Simulation summary

Calculations on NbTaAsP (space group Imm2) with GGA-PBE yield an atomic volume of 16.8 Å³/atom.
With EAM (force field), we obtain for AgCu₂Al intermetallic (space group R3m) (at p = 6 GPa) an atomic volume of 13.8 Å³/atom.
With GGA-PBE, we obtain for the potassium nickel silicide K₃NiSi₄ (space group Pmmn) an atomic volume of 28.1 Å³/atom.
With GGA-PBEsol, we obtain for ordered NiGe₀.₂₅Si₀.₇₅ (space group Pm) an atomic volume of 12.2 Å³/atom.
Calculations on the indium gallium aluminum nitride InGa₃AlN₅ (space group Cm) (+1% [100] uniaxial strain) with GGA-PBE yield an atomic volume of 12.4 Å³/atom.
Experiment gives CaSi2 (P-3m1) a volume of 22.25 Å³/atom (diffraction). Calculations on AlB2-type calcium disilicide (space group P6/mmm) with r²SCAN yield an atomic volume of 20.5 Å³/atom.
With LDA, we obtain for Ni₃Ag₃Sn₂ intermetallic (space group P4̄m2) ((110) in-plane biaxial strain of -2%) an atomic volume of 14.7 Å³/atom.
Calculations on In4TeSeS2 (space group Pm) (-2.25% biaxial strain in the (001) plane) with MACE-MPA-0 (machine-learned potential) (remark: doubtful: it relaxed to a cell whose proportions differ from the given one's by over 8%) yield an atomic volume of 27.8 Å³/atom.
With GGA-PBEsol, we obtain for the calcium ruthenium tin oxide Ca₂RuSnO₆ (space group I4/m) an atomic volume of 12.0 Å³/atom.
With LDA, we obtain for NiCu intermetallic (space group C2/m) (-2.4% [010] uniaxial strain) an atomic volume of 10.4 Å³/atom.
With CHGNet 0.3.0 (machine-learned potential), we obtain for Ru₃PtPdNi intermetallic (space group Pmm2) ((001) in-plane biaxial strain of -1%) an atomic volume of 13.9 Å³/atom.
Calculations on NiFeSi₂O₆ (space group R3̄) ((0001) in-plane biaxial strain of +1%) with GGA-PBE yield an atomic volume of 11.0 Å³/atom.
With MACE-MPA-0 (machine-learned potential), we obtain for In₂NP (space group P4̄m2) an atomic volume of 20.5 Å³/atom.
When GeO2 (P42/mnm) is measured, the volume is 9.23 Å³/atom (diffraction). Calculations on α-PbO2-type germanium(IV) oxide with rigid-ion Morse (force field) yield an atomic volume of 9.3 Å³/atom.
Calculations on IrCuAl₃ intermetallic (space group P3m1) with GGA-PBE yield an atomic volume of 15.7 Å³/atom.
In experiments on Cs2SnCl6 (Fm-3m), the volume is 30.97 Å³/atom (diffraction). Calculations on cesium chlorostannate (space group I4/mmm) with GGA-PBE yield an atomic volume of 34.4 Å³/atom.
With GGA-PBEsol, we obtain for monoclinic cobalt monogermanide ((001) in-plane biaxial strain of -2.4%) an atomic volume of 12.4 Å³/atom.
Calculations on ordered Si₀.₅Sn₀.₅ (space group Pm3̄m) with GFN1-xTB (tight binding) yield an atomic volume of 17.2 Å³/atom.
When InP (F-43m) is measured, the volume is 25.41 Å³/atom (diffraction). Calculations on indium monophosphide with RPBE yield an atomic volume of 27.1 Å³/atom.
Experimentally, ZrP2 (Pnma) has a volume of 16.69 Å³/atom (diffraction). Calculations on zirconium diphosphide (space group P6/mmm) with MACE-MPA-0 (machine-learned potential) yield an atomic volume of 16.7 Å³/atom.
Calculations on the tantalum cobalt carbide Ta₃Co₅C₂ (space group P4/mbm) with GGA-PBE yield an atomic volume of 11.5 Å³/atom.
Experiment gives TiC (Fm-3m) a volume of 10.13 Å³/atom (diffraction). With GGA-PBE, we obtain for rock-salt titanium(IV) carbide (space group Fm3̄m) an atomic volume of 10.2 Å³/atom.
Calculations on RhCu intermetallic (space group P6̄m2) ((0001) in-plane biaxial strain of +2%) with CHGNet 0.3.0 (machine-learned potential) yield an atomic volume of 13.5 Å³/atom.
In experiments on unstrained CsCdCl3 (Pm-3m), the volume is 28.12 Å³/atom (diffraction). With GGA-PBEsol, we obtain for cubic CsCdCl3 (space group Pm-3m) (+2% biaxial strain in the (001) plane) an atomic volume of 29.0 Å³/atom.